In experiments on Al0.75Ga0.25N (alloy, wurtzite, P63mc), the band gap is 5.25 eV (film, 300 K, deep-UV photoluminescence). DD-RSH-CAM predicts that GaAl3N4 in C2/m has a calculated smallest direct gap of 5.570 eV.
PBE0 predicts that ScAlSi2O7 in C2 (on the lattice of LuAlSi2O7) has a calculated smallest direct gap of 7.082 eV.
HSE06 gives Al1 Cd1 In1 Te4 in I-4, no. 82 a calculated smallest direct gap of 1.968 eV.
PBEsol predicts that Al1 In1 N3 Sc1 in P3m1, no. 156 (pressure: 2 GPa) has a calculated smallest direct gap of 2.185 eV.
HSE06 gives Cs2NaRhCl6 in Fm-3m a calculated smallest direct gap of 3.063 eV.
LDA gives N1 O3 Y3 in R-3m, no. 166 a calculated smallest direct gap of 1.979 eV.
HSE06 gives O4 Pt1 Si1 in P2/m, no. 10 a calculated smallest direct gap of 1.901 eV.
r2SCAN50 predicts that Cs2CdS2 in Ibam (-1.6% biaxial strain in the (010) plane) has a calculated smallest direct gap of 5.888 eV.
HSE06 predicts that BeZnGe2As4 in I-42m (on the lattice of BeZnSn2As4) has a calculated smallest direct gap of 0.242 eV.
HSE06 predicts that Ag2 S1 Se2 Sn1 in Cmc21, no. 36 has a calculated smallest direct gap of 0.884 eV.
Experimentally, unstrained MgWO4 (wolframite, P2/c) has a band gap of 4.06 eV (direct, optical absorption). PBEsol predicts that wolframite-type MgWO4 in P2/c (-2% biaxial strain in the (001) plane) has a calculated smallest direct gap of 3.506 eV.
HSE06 predicts that Cs1 O3 Rb1 Sn2 in C2, no. 5 has a calculated smallest direct gap of 2.186 eV.
DD-RSH-CAM gives Ge1 S2 in Pna21, no. 33 (at the lattice parameters of SiS2) a calculated smallest direct gap of 4.009 eV.
optPBE-vdW gives α-GeTe a calculated smallest direct gap of 0.883 eV.
PBEsol predicts that Ge1 Hf1 O4 in Cmmm, no. 65 has a calculated smallest direct gap of 1.612 eV.
MGGAC gives Al5 In1 Sb6 in P3m1, no. 156 a calculated smallest direct gap of 1.611 eV.
QSGW gives Cl in P21/c, no. 14 a calculated smallest direct gap of 6.323 eV.
PBEsol predicts that F2 O6 P2 Zr1 in P-3m1, no. 164 has a calculated smallest direct gap of 4.190 eV.
PBEsol+U gives Ca1 O3 Zn2 in P63mc, no. 186 a calculated smallest direct gap of 1.918 eV.
HSEsol gives La6 Mo1 O12 in R-3, no. 148 ((10-10) plane strained biaxially by +0.75%) a calculated smallest direct gap of 3.733 eV.
Measurements on unstrained Ag3 P1 S4 (Pmn21) find a band gap of 2.43 eV (powder, diffuse reflectance). HSE06 predicts that Ag3 P1 S4 in Pmn21, no. 31 (+1% biaxial strain parallel to (100), zero out-of-plane strain) has a calculated smallest direct gap of 2.205 eV.
In the lab, unstrained SnTe (Fm-3m) shows a band gap of 0.3 eV (0 K). HISS predicts that rock-salt SnTe in Fm-3m (-0.75% uniaxial strain along [001]) has a calculated smallest direct gap of 0.326 eV.
PBEsol gives Cd1 Hg1 S2 in R3m, no. 160 (at the lattice parameters of CdHgSe2) (remark: doubtful: the gap is so narrow that the bands may be crossed or inverted) a calculated smallest direct gap of 0.142 eV.
HSE06 predicts that Mg2CdHgTe4 in P3m1 (-1% biaxial strain in the (0001) plane) has a calculated smallest direct gap of 1.368 eV, a strain energy per atom of 1.550 meV/atom and a mean in-plane normal stress in the tension-positive convention of -0.724 GPa.
TPSSh predicts that Ag2 Bi2 S3 Se1 in C2, no. 5 has a calculated smallest direct gap of 1.119 eV.
DD-RSH-CAM gives HfTi2SiC4 in P3m1 (+1.6% biaxial strain in the (0001) plane) a calculated smallest direct gap of 1.506 eV.
As measured, unstrained AlSb (zincblende, F-43m) has a smallest direct gap of 2.3 eV (295 K, critical point E0, electroreflectance). revPBE0 gives AlSb in F-43m (-2% uniaxial strain along [111]) a calculated smallest direct gap of 2.835 eV.
In experiments on unstrained Ga2S3 (Cc), the band gap is 3.2 eV. DD-r2SCANH predicts that hexagonal Ga2S3 ((0001) plane strained biaxially by +2%) has a calculated smallest direct gap of 3.506 eV.
HSE06+D3 gives I4 Rb1 S1 Ta1 in C2, no. 5 (at the lattice parameters of RbTaSBr4) (remark: doubtful: it relaxed to a cell whose proportions differ from the given one's by over 8%) a calculated smallest direct gap of 1.964 eV.
B1WC gives Be1 Cd3 S1 Te3 in Cm, no. 8 a calculated smallest direct gap of 1.797 eV.
HSE06 predicts that Al3 P1 Sb2 in I-4m2, no. 119 (pressure: 6 GPa) has a calculated smallest direct gap of 1.468 eV.
PBEsol gives O6 Sr1 V2 in C2/m, no. 12 (at the lattice parameters of BaV2O6) a calculated smallest direct gap of 2.851 eV.